PBEsol gives tetragonal CuAl3As2S2 in P-4m2, no. 115 a volume of 20.4 Å³/atom. r²SCAN+D3(BJ) gives C48H20Cl4 in P-1 a volume of 10.4 Å³/atom. Experimentally, C48H20Cl4 (P-1) has a volume of 10.75 Å³/atom (200 K, diffraction). PBEsol predicts that tetragonal Au3SiTe4 in I-42m, no. 121 has a volume of 28.9 Å³/atom. HSE06 predicts that rhombohedral Al8PAs5Sb2 in R3m, no. 160 ((11-20)-plane biaxial strain: +0.5%) has a volume of 24.2 Å³/atom.